Calculated properties

In the lab, unstrained C12H4I4O2S4 (P-1) shows a volume of 17.76 Å³/atom (300 K, diffraction). At the rVV10 level, triclinic C12H4I4O2S4 in P-1 ((100)-plane biaxial strain: +0.5%) shows a volume of 17 Å³/atom.

According to HSE03, monoclinic tungsten vanadium telluride (WVTe4) in Cm has a calculated band gap of 0.0 eV.

At the PET-OMat-S (machine-learned potential) level, monoclinic Fe-Pt-Co-Ni compound Fe2Pt2CoNi2 in C2/m shows a shear modulus (Hill average) of 114.5 GPa, a Young's modulus (Hill average) of 277.1 GPa, a Poisson's ratio (Hill average) of 0.210, a longitudinal speed of sound in a polycrystal of 4.819 km/s, a transverse speed of sound in a polycrystal of 2.921 km/s and an elastic Debye temperature of 420.0 K.

At the PBEsol level, hexagonal Co-Pt-Cu compound Co4PtCu in P-6 shows an elastic constant C44 of 79.52 GPa, a Poisson's ratio (Hill average) of 0.326, a longitudinal speed of sound in a polycrystal of 5.429 km/s, a transverse speed of sound in a polycrystal of 2.757 km/s and an elastic Debye temperature of 408.2 K.

According to PBEsol+DMFT, hexagonal Y-Ni-In compound YNi2In in P6_3/mmc has a largest lasting moment of a d shell in the paramagnet of 0.050 μB, a largest instantaneous moment of a d shell of 0.983 μB and a mass enhancement of the quasiparticles of 1.208.

According to r²SCAN+D3(BJ), AsF4 in P1 has a mean electron mass of 1.46 m_e.

At the WC level, UCdO4 in Cmmm shows a calculated band gap of 2.0 eV.

According to r²SCAN, tetragonal W-Ru compound WRu8 in I4/mmm has a volume of 14 Å³/atom.

Experimentally, BiF3 (Fm-3m) has a volume of 12.10 Å³/atom (295 K, diffraction). According to r²SCAN+rVV10, orthorhombic bismuth trifluoride in Cmcm has a volume of 13 Å³/atom.

At the TM level, Mn3Pt in Pm-3m (spins up-up-down) (remark: doubtful) shows a volume of 12 Å³/atom.

At the PBEsol level, orthorhombic strontium tin silicide (Sr4Sn3Si) in Pmm2 shows a volume of 32 Å³/atom.

According to PBEsol, tetragonal Y4SiSe3 in I4/mmm has an energy of formation of -1.7 eV/atom.